Simulation summary

MoSeS (P-3m1), -0.5% uniaxial strain along [11-20] by rev-vdW-DF2 → calculated band gap 0.71 eV; vs measured: MoSeS (P3m1): optical gap 1.78 eV (film, 1 layer, 0 K, photoluminescence of the neutral exciton)
PbHgSe₂ (R3̄m) by PBE → volume 27.1 Å³/atom
CuScF₄ (R3̄m) by PBEsol → mean electron mass 0.59 m_e
10H-ZnS, +4.5% uniaxial strain along [0001], other dimensions held by LDA → calculated smallest direct gap 1.992 eV; vs measured: unstrained ZnS (β, F-43m): band gap 3.6 eV (0 K)
NiFe (Pm-3m) by r²SCAN → density of states within about 0.2 eV of the Fermi level 1.308 states/eV per atom, mean Fermi velocity 2.911 10⁵ m/s, spin polarisation near the Fermi level -77.55 %, largest spin moment on one atom 3.113 μB; vs measured: Fe0.5Ni0.5 (alloy, Fm-3m): ordered moment 2.54 μB (single crystal, for Fe, 300 K, disordered, neutron scattering)
ZnCr₂O₄ (Fd3̄m), +2.4% biaxial strain in the (001) plane, other dimensions held by PBEsol (remark: not the ground state) → mean distance to the nearest neighbour 2.000 Å, shortest distance from Zn to its first shell of neighbours 2.013 Å, longest distance from Zn to its first shell of neighbours 2.013 Å
AlB₄N₅ (R3m) by GFN1-xTB (tight binding) → calculated band gap 1.05 eV
TiWAl₆ (C2/m) by PET-MAD-S 1.6 (machine-learned potential) → volume 15.1 Å³/atom
CaCuOS (Pmmm) by LDA (remark: without LO-TO splitting) → top optical phonon 459 cm-1
MoTe2, sheet, +4.5% uniaxial strain in its plane, at right angles to a shortest lattice vector by Stillinger-Weber (force field) → energy relative to the unstrained cell 18.02 meV/atom, uniaxial stress, positive in tension 3.433 N/m
LiOH (P4/nmm) by PBE+D3(BJ) → volume 8.4 Å³/atom; vs measured: volume 9.08 Å³/atom (diffraction)
K2MgO2 (Immm) by HSE06@PBE → calculated smallest direct gap 2.625 eV
Lu2AsBi (R-3m) by PBE+D3 → volume 26.0 Å³/atom
CrTaN₂ (P4/mmm) by LAK (remark: doubtful) → mean Fermi velocity 6.507 10⁵ m/s
romarchite (SnO) by rev-vdW-DF2 → volume 17.9 Å³/atom; vs measured: volume 17.48 Å³/atom (diffraction)
rock-salt TiC (Fm3̄m), +3% biaxial strain in the (111) plane by MEAM (force field) → volume 11.2 Å³/atom; vs measured: unstrained TiC (Fm-3m): volume 10.13 Å³/atom (diffraction)